First-principles data

Mo1 N2 Zr1 (P-3m1, no. 164) by PBEsol (remark: without LO-TO splitting) => top optical phonon 572 cm⁻¹
Al1 O8 Sc1 Ta2 (P2, no. 3) by SevenNet-l3i5+D3(BJ) (machine-learned potential) (remark: without LO-TO splitting) => top optical phonon 821 cm⁻¹
hexagonal gallium nitride, +1.5% biaxial strain in the (0001) plane by PBEsol (remark: without LO-TO splitting) => top optical phonon 665 cm⁻¹ [measured: unstrained GaN (P63mc): highest zone-centre phonon 692 cm⁻¹ (300 K, inelastic x-ray scattering)]
Mo4 N5 Ti1 (R-3m, no. 166) by SevenNet-l3i5 (machine-learned potential) (remark: without LO-TO splitting) => top optical phonon 570 cm⁻¹
wurtzite InAs (P63mc), +1% biaxial strain in the (11-20) plane by PBE+D3 (remark: without LO-TO splitting) => top optical phonon 206 cm⁻¹ [measured: InAs (P63mc): highest zone-centre phonon 217.2 cm⁻¹ (nanostructure, 78 K, Raman scattering)]
As1 In3 P2 (Cm, no. 8) by PET-OMat-S+D3(BJ) (machine-learned potential) (remark: without LO-TO splitting) => top optical phonon 322 cm⁻¹
CuAu-ordered Ga2SbAs (P-4m2, no. 115), +2.25% shear strain between [110] and [001] by LDA (remark: without LO-TO splitting) => top optical phonon 247 cm⁻¹
WSSe (P-6m2), -2.4% biaxial strain in the (0001) plane, other dimensions held by PET-MAD-S 1.6+D3(BJ) (machine-learned potential) (remark: without LO-TO splitting) => top optical phonon 427 cm⁻¹ [measured: WSSe (Janus 2H-type monolayer, P3m1): highest zone-centre phonon 420 cm⁻¹ (monolayer, 298 K, Raman)]
rock-salt tantalum carbide, -2.4% biaxial strain in the (001) plane by PET-OMAD-S (machine-learned potential) (remark: without LO-TO splitting) => top optical phonon 648 cm⁻¹
AlSbP2I2 (P2/m) by PET-MAD-S 1.6 (machine-learned potential) (remark: doubtful: it relaxed to a cell whose proportions differ from the given one's by over 8%; without LO-TO splitting) => top optical phonon 496 cm⁻¹
Ag2BiS3 (P21/c) by PET-OMat-S (machine-learned potential) (remark: without LO-TO splitting) => top optical phonon 319 cm⁻¹
Bi2O2Te (bismuth oxytelluride) (I4/mmm, no. 139) by PET-MAD-S 1.6 (machine-learned potential) (remark: without LO-TO splitting) => top optical phonon 393 cm⁻¹
Ag2 Cd1 Mg1 (Fm-3m, no. 225) by vdW-DF-C09 (remark: without LO-TO splitting) => top optical phonon 232 cm⁻¹
SrSe (strontium selenide) (Fm-3m, no. 225), +1.2% shear strain between [001] and [110] by LDA (remark: without LO-TO splitting) => top optical phonon 144 cm⁻¹ [measured: unstrained SrSe (Fm-3m): zone-centre TO phonon 141 cm⁻¹]
Mo1 W1 (Cmmm, no. 65) by PBE (remark: without LO-TO splitting) => top optical phonon 242 cm⁻¹
Mg1 S2 Sr1 (R-3m, no. 166) by PBE (remark: without LO-TO splitting) => top optical phonon 271 cm⁻¹
Sc6InN7 (R-3m) by PET-OMat-S (machine-learned potential) (remark: without LO-TO splitting) => top optical phonon 630 cm⁻¹
Mo3 N4 Ti1 (C2/m, no. 12) by PET-OMAD-S (machine-learned potential) (remark: without LO-TO splitting) => top optical phonon 605 cm⁻¹
Co1 Ge2 Pt1 (P2_1, no. 4) by MACE-MPA-0 (machine-learned potential) (remark: doubtful: it relaxed to a cell whose proportions differ from the given one's by over 8%; without LO-TO splitting) => top optical phonon 243 cm⁻¹
Ni1 Ru1 Si3 (I4mm, no. 107) by PET-OMat-S (machine-learned potential) (remark: without LO-TO splitting) => top optical phonon 417 cm⁻¹
Nb1 Ta1 W2 (F-43m, no. 216) by PET-OMAD-S (machine-learned potential) (remark: without LO-TO splitting) => top optical phonon 228 cm⁻¹
Ta2Nb4C3 (Cm) by MACE-MPA-0 (machine-learned potential) (remark: without LO-TO splitting) => top optical phonon 593 cm⁻¹
Cd3 Hg2 S3 Se2 (R3m, no. 160), -1.5% biaxial strain in the (0001) plane by Stillinger-Weber (force field) (remark: without LO-TO splitting) => top optical phonon 374 cm⁻¹
A15 Nb3Pt by PET-OMat-S (machine-learned potential) (remark: without LO-TO splitting) => top optical phonon 293 cm⁻¹
C4 Hf1 Nb1 Ta2 (P2/m, no. 10) by PET-OMAD-S (machine-learned potential) (remark: without LO-TO splitting) => top optical phonon 711 cm⁻¹
rhombohedral germanium telluride, -1.5% biaxial strain in the (11-20) plane by SevenNet-0 (machine-learned potential) (remark: without LO-TO splitting) => top optical phonon 121 cm⁻¹ [measured: unstrained GeTe (rhombohedral ferroelectric, R3m): highest zone-centre phonon 127 cm⁻¹ (Raman scattering)]
Y2GeHfO7 (Cm) by PBE (remark: without LO-TO splitting) => top optical phonon 863 cm⁻¹
Br3 Cl3 Cs2 Sr2 (P-4m2, no. 115) by MACE-MPA-0 (machine-learned potential) (remark: without LO-TO splitting) => top optical phonon 234 cm⁻¹
Hf2SnO6 (P-3m1) by PBEsol (remark: without LO-TO splitting) => top optical phonon 594 cm⁻¹
Mg1 O6 Si2 Zn1 (Cm, no. 8) by rigid-ion Morse (force field) (remark: without LO-TO splitting) => top optical phonon 961 cm⁻¹
Ge1 O8 Si3 (Cmmm, no. 65), +1% biaxial strain in the (001) plane by PBEsol (remark: without LO-TO splitting) => top optical phonon 880 cm⁻¹
Pt1 S4 Se2 Sn2, sheet by PET-MAD-S 1.6 (machine-learned potential) (remark: without LO-TO splitting) => top optical phonon 317 cm⁻¹